Calculated properties

compound, space group, system, functional, remark, result, experimental value
rhombohedral PtRu6, "R-3m, no. 166", -, HSE06, doubtful: it includes the strain energy of another functional's geometry, enthalpy of formation 0.12 eV/atom, -
tetragonal BiAg2BaAs, "P4/nmm, no. 129", -, r²SCAN, -, mean density of states in a window of roughly ±0.4 eV centred on E_F 0.254 states/eV per atom, -
tetragonal Sn3Pd12Cr, "P4/mmm, no. 123", "Sn_Pd× center (site 3 of 5), 32-atom cell, from the pure elements", r²SCAN, -, E_form 1.24 eV, -
V2Ru3In, P4/mmm, -, PBEsol, -, mean density of states in a window of roughly ±0.4 eV centred on E_F 0.971 states/eV per atom, -
perovskite SrHfS3, Pnma, -, vdW-DF3-opt1, -, theoretical lowest direct bandgap 1.415 eV, -
tetragonal ScKTe4, "P4/nbm, no. 125", -, WC, doubtful: it includes the strain energy of another functional's geometry, enthalpy of formation -0.82 eV/atom, -
Ag6Pt5, -, "(100)-oriented film, about 9 Å thick ({211} on the underlying cubic axes), with Ni for the outermost Pt", HSE03, -, mean density of states in a window of roughly ±0.2 eV centred on E_F 0.305 states/eV per atom; spin polarization ratio near the Fermi energy -0.27 %; largest local spin magnetic moment μ_spin 1.022 μ_B, -
γ-CsPbI3, Pnma, -, PBEsol, -, cell volume per atom 43.8 A^3/atom, "volume = 47.46 Å³/atom (295 K, diffraction)"
orthorhombic ZnHg2O3, "Cmc2_1, no. 36", -, MACE-MPA-0+D3(BJ) (machine-learned potential), -, lowest Γ-point phonon frequency excluding acoustic modes (imaginary reported as negative) 28.65 cm-1, -
Mg4Zn3, P63/m, "(0001) surface, 6.9 Å film", optB88-vdW, -, mean density of states in a window of roughly ±0.2 eV centred on E_F 0.368 states/eV per atom, -
trigonal ordered PtS0.5Se1.25Te0.25, "P3m1, no. 156", "V_Pt× center (site 3 of 4), 36-atom cell, from the pure elements", rVV10, -, E_form 2.89 eV, -
LaYGa2Al2, P-3m1, "neutral Al vacancy, 24-atom cell, from the pure elements", PBEsol, -, E_form 1.59 eV, -
rhombohedral CuLaO3, "R-3c, no. 167", "Ta_Cu center, 1 in 8", r²SCAN, -, ΔE_sub -8.36 eV, -
hexagonal SnCuBa, "P-6m2, no. 187", "Cu_Sn× center, 24-atom cell, from the pure elements", PET-OMat-S (machine-learned potential), -, E_form 1.49 eV, -
tetragonal GaPt2Fe, "I4/mmm, no. 139", "Ga_Pt× center, 32-atom cell", r2SCAN-L, -, mean density of states in a window of roughly ±0.4 eV centred on E_F 0.629 states/eV per atom; spin polarization ratio near the Fermi energy -57.39 %; net spin magnetic moment per cell 25.63 μ_B; largest local spin magnetic moment μ_spin 2.970 μ_B, -
Ba2PdZn3Ga4, P-4m2, "neutral Zn vacancy (4-fold site), 30-atom cell", PBEsol, -, mean density of states in a window of roughly ±0.4 eV centred on E_F 0.529 states/eV per atom, -
tetragonal In2BeGeN4, "I-42m, no. 121", -, HSE06, -, theoretical band gap 1.95 eV, -
MnPdP, P31m, "neutral P-on-Mn antisite, 27-atom cell", PBEsol, -, mean density of states in a window of roughly ±0.4 eV centred on E_F 0.593 states/eV per atom; spin polarization ratio near the Fermi energy -26.81 %; net spin magnetic moment per cell 12.87 μ_B; largest local spin magnetic moment μ_spin 2.390 μ_B, -
orthorhombic CrInScO6, "Fmm2, no. 42", -, HSE06, -, theoretical band gap 2.97 eV, -
Ni2Co5, -, "(001)-oriented film, about 11 Å thick ({210} on the underlying cubic axes)", AM05, -, mean density of states in a window of roughly ±0.2 eV centred on E_F 1.097 states/eV per atom; spin polarization ratio near the Fermi energy -69.64 %; largest local spin magnetic moment μ_spin 1.966 μ_B, -
P2WO8, -, "N_P center in a sheet, 1 in 6", HISS, doubtful, E_vac − E_CBM 8.28 eV, -
orthorhombic ordered Mo0.25W0.75Au2, "Imm2, no. 44", -, r²SCAN, -, mean W–neighbor distance (12 nearest neighbors) 2.860 Å, -
orthorhombic BiAsS3, "Pnma, no. 62", -, r²SCAN, -, average electron effective mass 0.25 m_0, -
rhombohedral IrF3, "R-3c, no. 167", "(11-20) surface, 12.4 Å film", rMS-RPBEl, -, E_vac − E_CBM 5.93 eV, -